Q: What does DFT-PBEsol give for MgLa₂CoO₆ (R3̄)?
A: The atomic volume is 11 Å^3/atom.

Q: What does optB86b-vdW give for rock-salt LaSb?
A: The atomic volume is 34 Å^3/atom.
When LaSb (Fm-3m) is measured, the volume is 34.35 Å³/atom (diffraction).

Task: estimate the DFT-PBEsol result for VCr2MgB4 (Pmmm).
Answer: atomic volume 9 Å^3/atom

Task: estimate the MACE-MPA-0 (machine-learned potential) result for MgCdCu₄P₄ (C2/m).
Answer: atomic volume 16 Å^3/atom

Q: What does MACE-MPA-0 (machine-learned potential) give for OsP4 (C2221)?
A: The atomic volume is 16 Å^3/atom.

Task: estimate the DFT-PBEsol result for Cd₅Se₃Te₂ (R3̄m).
Answer: atomic volume 24 Å^3/atom

Q: What does LAK give for B2 RhAl (Pm3̄m) ((001) in-plane biaxial strain of +1.5%)?
A: The atomic volume is 14 Å^3/atom.

Q: What does DFT-r2SCAN give for ZnSnBi₂ (Pmmn)?
A: The atomic volume is 27 Å^3/atom.

Q: What does MACE-MPA-0 (machine-learned potential) give for V₅Ga₄ (I4/mmm) ((001) in-plane biaxial strain of +0.75%)?
A: The atomic volume is 14 Å^3/atom.

Q: What does DFT-PBEsol give for Mn₂B (I4/mcm)?
A: The atomic volume is 9 Å^3/atom.
In experiments on it, the volume is 9.29 Å³/atom (diffraction).

Q: What does DFT-HSE06 give for SrCaLa₂Ag₂Te₆ (Pm)?
A: The atomic volume is 33 Å^3/atom.

Q: What does rVV10 give for C6H22N2O6P2 (P21/c)?
A: The atomic volume is 8 Å^3/atom.
In experiments on it, the volume is 8.55 Å³/atom (183 K, diffraction).